Calculated properties

Q: What does rigid-ion Morse (force field) give for Ba2ZrSnO6 (P4/mmm, #123) (biaxial ε_∥ = -1.5%, (100) plane)?
A: The atomic volume is 14.1 Å³/atom.

Task: estimate the PBE result for Ti4GeSi (P-6m2) (at 6 GPa).
Answer: atomic volume 14.8 Å³/atom

Q: What does PBEsol give for Hf3Ti2Ga3 (P63/mcm) (-0.8% biaxial strain in the (0001) plane)?
A: The atomic volume is 17.5 Å³/atom.

Q: What does PBEsol give for CdZnO2 (P-4m2) (+1% biaxial strain in the (100) plane)?
A: The atomic volume is 14.0 Å³/atom.

Q: What does PBEsol give for CrNbS4 (Cmmm, #65) (spins antiparallel between neighbouring (110) planes)?
A: The atomic volume is 17.1 Å³/atom.

Task: estimate the PBE result for InAgO (P4/mmm, #123).
Answer: atomic volume 18.1 Å³/atom

Task: estimate the PBEsol result for Y4AgHg2In (R-3m).
Answer: atomic volume 24.5 Å³/atom

Q: What does optB88-vdW give for BaCd2S3 (Cmmm, #65)?
A: The atomic volume is 28.0 Å³/atom.

Task: estimate the PBE+D3(BJ) result for InTe (P63/mmc) (-3.6% biaxial strain in the (0001) plane).
Answer: atomic volume 33.4 Å³/atom
As measured, unstrained InTe (Fm-3m) has a volume of 29.22 Å³/atom (diffraction).

Q: What does PBE give for WMoO5 (I4mm, #107)?
A: The atomic volume is 17.9 Å³/atom.

Q: What does PET-OMat-S+D3(BJ) (machine-learned potential) give for Sb2Se2Te (R3m, #160) (biaxial ε_∥ = -1%, (0001) plane)?
A: The atomic volume is 28.0 Å³/atom.
Experiment gives unstrained Sb2Se2Te (R3m) a volume of 28.79 Å³/atom (diffraction).

Task: estimate the PBEsol result for fcc gold (at 5 GPa).
Answer: atomic volume 16.6 Å³/atom
In experiments on Au (Fm-3m) at ambient pressure, the volume is 16.88 Å³/atom (293 K, diffraction).

Q: What does PET-OMat-S (machine-learned potential) give for Ta3W2Cr3N4 (P4mm, #99)?
A: The atomic volume is 11.5 Å³/atom.

Q: What does PET-MAD-S 1.6 (machine-learned potential) give for ZrPbSi2O8 (Pmmm, #47) (at 5 GPa)?
A: The atomic volume is 10.6 Å³/atom.

Q: What does PBE+D3(BJ) give for GeSSe (P-3m1, #164)?
A: The atomic volume is 20.7 Å³/atom.

Q: What does PBE+U give for Cs2LiV3F12 (R-3m)?
A: The atomic volume is 16.5 Å³/atom.